First-principles data

formula & space group & system & method & remark & result & measured \\
\hline
hexagonal Ni₅Sr & P6/mmm & - & DFT (LDA) & - & magnetic moment per atom 0.00 μ_B/atom & - \\
monoclinic MgSnSiGeN₄ & Cm & +2% biaxial (001) strain at constant perpendicular cell length & PET-OMAD-S (machine-learned potential) & - & strain-induced change in total energy 8.584 meV atom⁻¹; mean biaxial stress (tension positive) 5.107 GPa & - \\
CsCl-type rubidium chloride & - & -1.2% equibiaxial strain in (110) & DFT-PBEsol & - & minimum optical phonon frequency ω_min at the Γ point (imaginary modes negative) 99.41 cm^-1; ⟨ε∞⟩ 2.774; static refractive index n(0) averaged over directions 1.665 & unstrained RbCl (Fm-3m): refractive index = 1.479 (at 2000 nm); unstrained RbCl (phase not stated): electronic permittivity = 2.19 (4 K) \\
cubic SnZrBa₂O₆ & Fm-3m & - & DFT-HSE06 & - & theoretical energy band gap 6.16 eV & BaZr0.5Sn0.5O3 (alloy, Pm-3m): band gap = 4.2 eV (UV-vis diffuse reflectance at room temperature) \\
NiAl2 & P-3m1 & -1.6% uniaxial strain along [0001] & DFT-PBEsol & - & lattice constant a 2.792 angstrom; lattice constant c 5.950 angstrom; mass per unit volume 4.658 g/cm^3; average nearest-neighbour interatomic distance 2.438 angstrom; shortest Al nearest-neighbour distance 2.438 angstrom; longest Al bond length in the first coordination shell 2.438 angstrom & - \\
orthorhombic Hf₃GeO₈ & Amm2 & in the Hf₃ZrO₈ lattice & DFT-PBE & - & average distance from the Ge site to its 4 nearest neighbors 1.959 angstrom & - \\
trigonal ordered Ga₀.₅Al₀.₅As₀.₅Sb₀.₅ & P3m1 & -2% equibiaxial strain in (0001) & DFT (LDA) & - & average electron effective mass 0.29 m0 & - \\
monoclinic ordered Ga₀.₅Al₀.₅P₀.₇₅As₀.₂₅ & Pm & +2.4% equibiaxial strain in (100) & PBE+D3(BJ) & - & hole effective mass (harmonic mean over directions) 0.252 m0; strain-induced change in total energy 13.43 meV atom⁻¹; mean biaxial stress (tension positive) 4.117 GPa & - \\
monoclinic Al₂B₃N₂P₃ & Cm & - & vdW-DF-cx & - & DOS near EF (about ±0.2 eV) 0.119 states/eV per atom & - \\
chalcopyrite zinc silicon phosphide & - & in the ZnGeP₂ lattice & DFT-PBE & - & hole effective mass (harmonic mean over directions) 0.265 m0 & unstrained ZnSiP2 (I-42d): hole mass = 0.4 m_e \\
Sr4Al2TaNbO12 & I4/mmm & - & HSE06@PBE & - & theoretical minimum direct energy gap 2.770 eV & - \\
hexagonal Li₄CTe₆O & P-62m & - & DFT-PBEsol & doubtful & DOS near EF (about ±0.4 eV) 0.412 states/eV per atom & - \\
tetragonal CdBaAsF & P4/nmm & +3% strain applied along the [001] axis & MACE-MPA-0 (machine-learned potential) & - & strain-induced change in total energy 2.366 meV atom⁻¹; uniaxial tensile stress (negative in compression) 1.061 GPa & - \\
L12 PtFe₃ & Pm-3m & +2% biaxial (001) strain at constant perpendicular cell length & EAM (force field) & without LO-TO splitting & top zone-centre optical mode 240 cm^-1 & - \\
tetragonal MgBaPCl & P4/nmm & in the BaMgAsCl lattice & RPBE & - & DOS near EF (about ±0.2 eV) 0.091 states/eV per atom & - \\
paraelectric lithium niobate & - & at 4 GPa & DFT-PBEsol & - & V/N 10.3 Å³/atom & LiNbO3 (R-3c) at ambient pressure: volume = 10.29 Å³/atom (diffraction) \\
triclinic ordered Sn₀.₅Ge₀.₅Se₀.₅S₁.₅ & P1 & -1.5% strain applied along the [001] axis & DFT-PBEsol & - & average electron effective mass 0.29 m0 & - \\
trigonal Bi₂Se & P-3m1 & +1% biaxial (0001) strain at constant perpendicular cell length & rVV10 & doubtful & strain-induced change in total energy 1.887 meV atom⁻¹ & - \\
orthorhombic AlGaO₃ & Imma & - & DFT-PBEsol & doubtful & arithmetic mean of the Voigt and Reuss shear moduli 91.23 GPa; VRH Young's modulus 239.2 GPa & - \\
tetragonal BaLi₂I₄ & P-42m & - & DFT-PBEsol & - & hole effective mass (harmonic mean over directions) 2.297 m0 & - \\
monoclinic ordered Al₁.₇₅In₀.₂₅NP & Cm & +2% equibiaxial strain in (010) & DFT-PBE & doubtful: the gap is so narrow that the bands may be crossed or inverted & theoretical minimum direct energy gap 0.094 eV & - \\
tetragonal PbTiO3 & P4mm & -3.6% biaxial strain in the (001) plane, other dimensions held & DFT-PBEsol & - & strain-induced change in total energy 42.50 meV atom⁻¹; mean biaxial stress (tension positive) -16.02 GPa & - \\
rhombohedral magnesium sulfide & R3m & - & PET-OMat-S (machine-learned potential) & - & V/N 23.1 Å³/atom & MgS (Fm-3m): volume = 17.61 Å³/atom (diffraction) \\
rhombohedral TaLi₂SbO₆ & R-3 & - & DFT-PBE & - & Debye temperature ΘD from the average sound velocity 601.7 K & - \\
tetragonal ordered PbS₀.₅Se₀.₅ & P4/nmm & - & r²SCAN+rVV10 & - & V/N 27.6 Å³/atom & - \\
RbCa4AsO3 & P-6m2 & +1.6% uniaxial strain along [0001], other dimensions held & HSE06@PBE & - & theoretical energy band gap 1.98 eV & - \\
trigonal In₂S₂Se & P-3m1 & - & PBE+D3(BJ) & - & V/N 27.1 Å³/atom & - \\
rhombohedral Ti₂Hf₂C₃N & R3m & at 6 GPa & DFT-PBE & - & V/N 11.0 Å³/atom & - \\
orthorhombic ordered W₀.₅Mo₀.₅ & Cmmm & -3% biaxial (100) strain at constant perpendicular cell length & MACE-MPA-0 (machine-learned potential) & - & strain-induced change in total energy 79.38 meV atom⁻¹; mean biaxial stress (tension positive) -29.10 GPa & - \\
hexagonal TaMoSe₄ & P-6m2 & - & PET-MAD-S 1.6 (machine-learned potential) & doubtful: it includes the strain energy of another functional's geometry & formation energy from the elements -0.81 eV atom⁻¹ & - \\
monoclinic Ni₂CoFe₅B₈ & Pm & -1% strain applied along the [100] axis & DFT-PBEsol & - & magnetic moment per atom 0.21 μ_B/atom & - \\
orthorhombic TiZr₂SiO₈ & Cmmm & - & MACE-MPA-0 (machine-learned potential) & - & compression modulus 208 GPa & - \\